DFT results

Mg₃ZrTa₂Zn₃Sn₃ (space group P-1) / PET-MAD-S 1.6 (machine-learned potential) / incompressibility: 85 GPa
BeCu₂Br₄ (space group I-42m) / r²SCAN / mean atomic volume: 23.8 Å³/atom
NbFeIr₂ (space group P4/mmm) / PBEsol+DMFT / maximum dynamically screened moment of a d shell in the paramagnetic state: 1.257 Bohr magnetons / largest instantaneous d-shell magnetic moment: 2.132 Bohr magnetons
Ba₂GeTe₅ (space group Cm), V_Ge⁰ center, cell size N_atoms = 32 / HSE / DOS near EF (about ±0.4 eV): 0.110 states/eV per atom
Nb2VAu2 (space group I4/mmm), (001) surface, 22.8 Å film / HSE / theoretical band gap: 0.00 eV
Y₃CoTe (110) surface (space group P2₁/m), 10.4 Å thick film / r²SCAN / vacuum work function: 3.14 eV
CeRuSiH (space group P4/nmm), V_Ce⁰ center, cell size N_atoms = 32 / GGA-PBEsol / DOS near EF (about ±0.4 eV): 1.725 states/eV per atom / spin polarisation near the Fermi level: 23.52 % / net spin magnetic moment per cell: 2.245 Bohr magnetons / largest local spin magnetic moment μ_spin: 0.373 Bohr magnetons
PtTe (space group P4₂/mmc) / HSE / theoretical band gap: 0.00 eV; vs observed: PtTe (R-3m): band gap = 0 eV (a metal, no gap)
Ru₃RhCo₃ (11-20) surface (space group R3m), 3.9 Å thick film / GGA-PBEsol / mean NN distance: 2.384 angstrom / separation of the film's two opposite outermost atomic planes: 2.523 angstrom / shortest interatomic distance d_min: 2.211 angstrom
BaPtAl₂ (space group R3m), V_Al⁰ center (site 1 of 2), cell size N_atoms = 32 / GGA-PBEsol / DOS near EF (about ±0.4 eV): 0.662 states/eV per atom
La₂Mo₂C₃ (010) surface (space group C2/m), 3.4 Å thick film / GGA-PBEsol / DOS near EF (about ±0.2 eV): 0.789 states/eV per atom
CdCoO₂ (space group P4/mmm) / GGA-PBEsol / theoretical band gap: 0.00 eV